Computed values

Sn2GeSe4 in C2/m was studied in PBEsol, where its volume equals 25 Å³ per atom.

MnPtNi4 in P2/m was studied in r2SCAN+rVV10, where its volume equals 12 Å³ per atom.

Ga4SbP3 in P63mc was studied in vdW-DF2, where its volume equals 25 Å³ per atom.

Within PBEsol, Sc4Mn4SiGe3 in Pm (remark: not the ground state) is found to have a volume of 16 Å³ per atom.

Hf3Se4 in C2/m was studied in PET-OMat-S (machine-learned potential), where its volume equals 22 Å³ per atom.

Within r2SCAN, Nb5Co in Cmmm is found to have a volume of 17 Å³ per atom.

HfZr2S2Te4 in Cm was studied in rVV10, where its volume equals 29 Å³ per atom.

ScZrCo2 in Fm-3m was studied in HSE06, where its volume equals 17 Å³ per atom.

Measurements on ZrNi2Si2 (I4/mmm) find a volume of 13.61 Å³/atom (diffraction). Within HISS, ZrNi2Si2 in Fmmm is found to have a volume of 13 Å³ per atom.

In the lab, Co2N (Pnnm) shows a volume of 9.52 Å³/atom (diffraction). Within PET-OMat-S (machine-learned potential), dicobalt nitride in Pnnm is found to have a volume of 9 Å³ per atom.

Within PET-OMAD-S (machine-learned potential), YScAg4 in P4/mmm is found to have a volume of 19 Å³ per atom.

Within HSE06, Zr3Co3ZnHg2 in Amm2 (remark: doubtful) is found to have a volume of 18 Å³ per atom.